DFT results

Formula, Space group, Case, experimental value, Method, Remark, Result
orthorhombic CdNa, Pmmn, "(010)-oriented surface, 10.5 Å film", -, PBEsol, -, average nearest-neighbor distance 3.070 angstrom; height difference between the highest and lowest nuclei in the film 9.450 angstrom; smallest interatomic separation 2.994 angstrom
ReRu, R-3m, "(10-10) surface, 3.9 Å film", -, PET-OMat-S (machine-learned potential), -, surface energy σ 2.90 J/m^2
hexagonal Fe3Mo, P6_3/mmc, -, -, PBEsol, -, net spin moment 0.27 μB/atom
tetragonal AlGaTi, I-4m2, -, -, TPSS, -, D(E) averaged from about 0.4 eV below to about 0.4 eV above EF 0.439 states/eV per atom
rock-salt ZnO, Fm-3m, -, "ZnO (P63mc): electronic permittivity 3.7 (optical frequencies); ZnO (hexagonal): refractive index 2.01 (powder, pigment); ZnO (hexagonal, P63mc): size of the birefringence 0.016 (at 589 nm)", PBEsol, -, average ε∞ 5.417; directionally averaged long-wavelength refractive index 2.327; Δn (ne − no) 0.000
rhombohedral AlScMgO4, R3m, "Pb_Al, 1 in 4", -, PBE, doubtful, total spin magnetic moment of the cell 0.124 μB; highest spin magnetic moment among all atomic sites 0.019 μB
trigonal TiTa2C3, P-3m1, "B_C (next to 6 Ta), 1 in 12", -, MACE-MPA-0 (machine-learned potential), -, ΔE_sub -0.02 eV
rhombohedral SiGe, R-3m, "Sb_Ge, 1 in 14", -, LAK, doubtful: it includes the strain energy of another functional's geometry, ΔE_sub 1.30 eV
orthorhombic ZrHfS4, Cmmm, -, -, LDA, doubtful: it includes the strain energy of another functional's geometry, formation energy per atom -1.58 eV/atom
GaAlN2, P3m1, -, -, HSEsol, -, calculated width of the largest electronic gap close to EF 4.089 eV; calculated HOMO-LUMO energy gap ΔEHL 4.089 eV
tetragonal SiS2, -, "(110)-oriented surface, 9.5 Å film", -, PBE+D3(BJ), -, electron affinity (EA) 4.27 eV
anti-CdCl2-type Cs2O, -, -, volume 33.10 Å³/atom (diffraction), SevenNet-l3i5 (machine-learned potential), -, cell volume per atom 36.2 Å3/atom
monoclinic Al2Ga2InSb5, Cm, -, -, HSE06@PBE, -, calculated E_gap 0.77 eV
CuAl5, Cmmm, -, -, PET-MAD-S 1.6 (machine-learned potential), without LO-TO splitting, top zone-centre optical mode 354 1/cm
InGaAlN3, P3m1, "neutral N vacancy (next to 1 Al and 3 In), 36-atom cell, from the pure elements", -, PBE, doubtful: it includes the strain energy of another functional's geometry, defect formation enthalpy ΔHf 1.63 eV
triclinic SnPbS2, P-1, "neutral v_S (next to 4 Pb and 2 Sn), 32-atom cell", -, HSE06@PBE, -, calculated HOMO-LUMO energy gap ΔEHL 0.197 eV
L10 ZnNi, P4/mmm, -, -, PBE, -, D(E) averaged from about 0.2 eV below to about 0.2 eV above EF 0.313 states/eV per atom
orthorhombic NbTa5C3N3, Amm2, "(010)-oriented surface, 13.6 Å film", -, PBEsol, -, surface energy σ 3.60 J/m^2
tetragonal Al2PtRh, P4/mmm, "(110)-oriented surface, 6.6 Å film", -, PBE, -, D(E) averaged from about 0.2 eV below to about 0.2 eV above EF 0.329 states/eV per atom
Hg2STe, P3m1, "(11-20) surface, 4.4 Å film", -, PBEsol, -, electron affinity (EA) 3.79 eV
Zn5CdW2N8, P1, -, -, PET-OMat-S (machine-learned potential), -, polycrystalline transverse sound velocity 2.757 km s⁻¹; θD^el 389.7 K
beta-Si3N4, -, "(0001)-oriented surface, 7.3 Å film", "bulk Si3N4 (cubic spinel, Fd-3m): band gap 4.8 eV (powder, soft X-ray absorption and emission spectroscopy)", PW91, -, "calculated direct gap Eg,dir 1.879 eV"
Sb2SeTe2, R3m, "sheet, 1 layer", "bulk Sb2SeTe2 (alloy, R-3m): band gap 0.24 eV (300 K, infrared transmission)", PBE+D3(BJ), -, "calculated direct gap Eg,dir 0.892 eV"
monoclinic MoFeSi2, P2_1, -, -, PBEsol, -, cell volume per atom 12.6 Å3/atom